cubic Ca3 Fe2 O12 Si3 in Ia-3d by r2SCAN+D3 -> volume 11 Å³/atom; vs measured: volume 10.94 Å³/atom (100 K, diffraction)
orthorhombic I3 K1 O13 V2 in Ima2, using the r²SCAN-relaxed structure by r2SCANh -> theoretical band gap 2.6 eV
orthorhombic silicon monophosphide by optB86b-vdW -> energy of formation -0.1 eV/atom; vs measured: formation enthalpy -15 kcal/mol
triclinic strontium lithium aluminum nitride (LiSrAl3N4) in P-1, using the r²SCAN-relaxed structure by G0W0 from HSE06 -> theoretical least direct gap 5.43 eV
VCo3 in P63/mmc by PET-OMATPES (a learned potential that was trained on r2SCAN), at its own relaxed structure and not DFT's -> volume 11 Å³/atom; vs measured: VCo3 (P6/mmm): volume 11.21 Å³/atom (diffraction)
LiYF4 in I41/a by revPBE+D3 -> highest phonon at Γ with LO-TO splitting 566 cm⁻¹
CePO4 in P21/c by SCAN -> volume 12 Å³/atom; vs measured: volume 12.48 Å³/atom (diffraction)
trigonal rubidium hexafluorozirconate (Rb2ZrF6) in P-3m1 by vdW-DF-cx -> lattice constant a 6.158 Å, lattice constant c 4.834 Å; vs measured: a = 6.16, c = 4.82 Å (X-ray diffraction)
antifluorite diberyllium carbide by vdW-DF2 -> isotropic shear modulus 216 GPa, isotropic Young's modulus 473 GPa, isotropic Poisson's ratio 0.0934, elastic constant C11 561 GPa, elastic constant C12 10.5 GPa, elastic constant C13 10.5 GPa; vs measured: Young's modulus 314.4 GPa (CaF2 type), Poisson's ratio 0.1 (ceramic, 298 K, hot pressed, 92% dense, 90-96% pure)
monoclinic trititanic acid (Ti3O5(OH)2) in C2/m by B3LYP -> theoretical least direct gap 5.13 eV; vs measured: Ti3O5(OH)2 (layered trititanate, C2/m): band gap 3.65 eV (nanostructure, UV-vis diffuse reflectance)
foordite tin niobate, using the r²SCAN-relaxed structure by r2SCAN with independent particles and HSE06's gap, where absorption reaches 1 per μm (remark: by direct transitions alone, 0.13 eV above the indirect gap) -> theoretical optical gap 2.64 eV; vs measured: optical gap 2.33 eV (roughly, with about 2.45 eV in most powders from a flux, at an unstated temperature, by diffuse reflectance)
B1 rubidium bromide by r2SCAN+rVV10 -> bulk modulus 16 GPa; vs measured: bulk modulus 13 GPa (rocksalt, 293 K)
hexagonal MnPtGa in P63/mmc by r2SCAN+rVV10 -> spin moment of Mn 4.00 μB
rhodochrosite (manganese(II) carbonate) in R-3c by HSE06+D3 (remark: D3 may have made this false) -> theoretical band gap 5.4 eV
monoclinic tantalum(III) chloride (TaCl3) in C2/m by PBE0 -> net moment 0.0 μB/atom
orthorhombic magnesium ferrite (MgFe2O4) in Imma by LAK -> isotropic shear modulus 85.5 GPa, isotropic Young's modulus 222 GPa, isotropic Poisson's ratio 0.295; vs measured: MgFe2O4 (alloy, Fd-3m): shear modulus 80.1 GPa (ultrasonics at 300 MPa)